First-principles data

According to HSE12, the (11-20) surface of FeCo5Pd2 (P3m1) (5.1 Å film) has a theoretical Eg of 0.00 eV. According to vdW-DF3-opt1, neutral V_Y (9-fold site) in orthorhombic Al2InY5 (Fmmm, #69) (32-atom supercell) has a D(E) averaged from about 0.4 eV below to about 0.4 eV above EF of 1.118 states/eV per atom. According to HSE, Ca_Cu in wurtzite-stannite CdCu2SiS4 (1/8 substitution) has a theoretical widest gap in the density of states around EF of 1.901 eV and a theoretical E_gap (HOMO-LUMO) of 0.000 eV. When undoped CdCu2SiS4 (Pmn21) is measured, the band gap is 2.52 eV (powder, UV/Vis/NIR diffuse reflectance). According to HSE, orthorhombic Ni3Ba2NaO6 (Fmmm, #69) (remark: doubtful) has a theoretical widest gap in the density of states around EF of 1.748 eV. At the r²SCAN level, Sn_Ca in titanite-type CaGe2O5 (C2/c, #15) (1/4 substitution) shows an energy of substitution of 5.53 eV. At the HSE06+D3(BJ) level, tetragonal Nb2Se (P4/nmm, #129) (remark: doubtful: it includes the strain energy of another functional's geometry) shows a heat of formation of -0.64 eV per atom. According to MACE-MPA-0 (machine-learned potential), a cubic palladium(111) slab (Fm-3m, #225) (slab thickness = 8.9 Å) has a surface energy σ of 1.35 J/m2. As measured, Pd (fcc, Fm-3m) has a mean surface energy of 2.1 J/m². According to r²SCAN, neutral V_Pt (next to 6 Ca and 3 Sn) in trigonal SnPtCa (P31m, #157) (27-atom supercell) has a D(E) averaged from about 0.4 eV below to about 0.4 eV above EF of 0.447 states/eV per atom.